Calculated properties

- CsLiZnTe2 (space group I-4m2): GGA-PBEsol mean atomic volume 30 A^3/atom
- trigonal CuLaS2 (space group P3m1), pressurized to 1 GPa: r2SCAN+D3(BJ) mean atomic volume 22 A^3/atom [experiment: CuLaS2 (P21/c) at ambient pressure: volume 20.86 Å³/atom (diffraction)]
- tetragonal Ge2MgPtSr (space group I-4m2): GGA-PBEsol mean atomic volume 20 A^3/atom
- AlInGaBAs4 (space group Pm), at 1.5 GPa: vdW-DF-C09 mean atomic volume 22 A^3/atom